DFT results

According to HSE06 hybrid DFT, MoSi2-type OsAl₂ has a calculated direct band gap of 2.08 eV.
According to r2SCAN0, cubic yttrium platinum antimonide (YPtSb) (F4̄3m) has a calculated direct band gap of 1.66 eV. Measurements on YPtSb (F-43m) find a band gap of 0.16 eV (high-temperature resistivity).
At the r2SCAN+rVV10 level, XA-type Fe₂CoSi shows an atomisation energy per atom of 5.25 eV per atom.
According to LAK, marcasite chromium diantimonide (remark: in its own antiferromagnetic order) has a magnetic moment of 0.00 μB per atom. Measurements on CrSb2 (I4/mcm) find a saturation moment per atom of 0.4 μB (saturation moment).